DFT results

Compound & Symmetry & System & observed & Functional & Remark & Result \\
\hline
AlB$_{3}$N$_{4}$ & Imm2 & - & - & PET-MAD-S 1.6 (machine-learned potential) & doubtful: it includes the strain energy of another functional's geometry & ΔE$_{f}$ -0.98 eV atom⁻¹ \\
CSiO4 & I41md & -1.2% uniaxial strain along [110] & - & mBJ & - & direction-averaged hole mass m$_{h}$ (harmonic mean) 2.463 m_0 \\
Cd$_{2}$AsCl & R$\bar{3}$m & - & - & DFT-PBE & - & cell volume per atom 24.6 Å³/atom \\
MnNiCl$_{2}$I$_{2}$ & Cm & uniaxially strained by +1.6% along [001] & - & rev-vdW-DF2 & - & maximum site-projected spin moment 4.354 Bohr magnetons; strain-induced change in total energy 0.826 meV atom⁻¹; longitudinal stress in uniaxial tension (+) or compression (−) 0.762 GPa \\
Pt6GeSi2 & P-62m & -1% biaxial strain in the (0001) plane & - & DFT-PBE & - & out-of-plane strain normal to (0001) 1.715 % \\
titanium vanadium oxide (TiVO$_{4}$) & I$\bar{4}$m2 & under biaxial strain of +2.4% in the (001) plane & - & PET-OMat-S (machine-learned potential) & - & strain-induced change in total energy 10.02 meV atom⁻¹; half-trace of the in-plane stress tensor (compression negative) 5.358 GPa \\
Cr2Co3O8 & Cmce & - & - & DFT-r2SCAN & - & maximum site-projected spin moment 2.520 Bohr magnetons \\
magnesium hafnium oxide (MgHfO$_{3}$) & R3c & - & - & DFT-PBE & - & calculated energy gap 5.15 eV \\
indium gallium aluminum phosphide (InGaAlP$_{3}$) & Cm & external pressure of 1 GPa & - & GW (G0W0 from PBE) & - & calculated energy gap 2.17 eV \\
TiSiO$_{4}$ & P2/c & external pressure of 16 GPa & - & rVV10 & - & electron effective mass 2.23 m_0 \\
Ge$_{3}$C & C2/m & under biaxial strain of -2% in the (010) plane & - & DFT-PBE & - & average DOS within approximately ±0.2 eV of the Fermi level 0.074 states/eV per atom; strain-induced change in total energy 9.041 meV atom⁻¹; half-trace of the in-plane stress tensor (compression negative) -4.201 GPa \\
calcium lead ruthenium oxide (CaPbRu$_{2}$O$_{6}$) & Imm2 & - & - & MACE-MPA-0 (machine-learned potential) & - & bulk modulus B 157 GPa \\
Sn$_{3}$Ge$_{5}$Si$_{4}$ & P3m1 & - & - & PET-MAD-S 1.6 (machine-learned potential) & - & elastic stiffness constant C$_{44}$ 30.17 GPa; Hill-averaged Poisson ratio 0.261; Vickers hardness (empirical model) 5.356 GPa; polycrystalline longitudinal elastic wave velocity v$_{l}$ 4.866 km s⁻¹; isotropic aggregate V$_{S}$ 2.767 km s⁻¹; Debye temperature derived from elastic moduli 313.8 K \\
ordered SnS$_{1.5}$Te$_{0.5}$ & Ima2 & +4.5% [100]/[001] shear strain & - & rSCAN & - & strain-induced change in total energy 2.915 meV atom⁻¹; shear stress 0.795 GPa \\
L12 MnPt$_{3}$ & - & alternating spin-up and spin-down (001) planes & - & DFT-PBE & doubtful: it includes the strain energy of another functional's geometry & ΔE vs. FM start 33.20 meV per Mn atom \\
lead indium zirconium oxide (PbIn$_{2}$ZrO$_{6}$) & R32 & external pressure of 1.5 GPa & - & DFT-PBE & - & cell volume per atom 13.8 Å³/atom \\
ordered Mg$_{0.25}$Zn$_{0.75}$O & Cm & (100) biaxial strain, ε$_{∥}$ = +2.4%, ε$_{⊥}$ = 0 & Mg0.25Zn0.75O (alloy, P63mc): band gap = 3.83 eV (film, optical absorption) & DFT (LDA) & - & calculated minimum vertical band gap 1.209 eV \\
ZrSiO$_{4}$ & P4/mmm & - & ZrSiO4 (zircon, I41/amd): formation enthalpy = -2033.4 kJ/mol (298 K) & PBE+D3(BJ)-ATM & - & ΔE$_{f}$ -2.34 eV atom⁻¹ \\
lead zirconium titanium oxide (Pb$_{2}$ZrTiO$_{6}$) & P4mm & uniaxially strained by +1.5% along [100] & - & DFT-r2SCAN & doubtful & direction-averaged hole mass m$_{h}$ (harmonic mean) 0.533 m_0 \\
Pb2SnSe2Te & I4mm & - & - & GLLB-SC & - & direction-averaged hole mass m$_{h}$ (harmonic mean) 0.173 m_0 \\
A7 Sb & - & under biaxial strain of +1.2% in the (0001) plane & - & DFT-r2SCAN & doubtful: the k-mesh, or the interpolation on it, may be too coarse & average DOS within approximately ±0.2 eV of the Fermi level 0.051 states/eV per atom \\
IrAl3 & P-6m2 & - & - & DFT-PBEsol & - & cell volume per atom 15.2 Å³/atom \\
BiSbSe$_{3}$ & - & free-standing 2D crystal, +1% uniaxial strain along the shortest lattice vector & - & DFT-PBE & - & strain-induced change in total energy 0.538 meV atom⁻¹; uniaxial membrane stress (negative in compression) 0.605 N/m \\
hafnium zirconium titanium oxide (HfZr$_{2}$TiO$_{8}$) & Amm2 & - & - & MACE-MPA-0 (machine-learned potential) & - & cell volume per atom 11.3 Å³/atom \\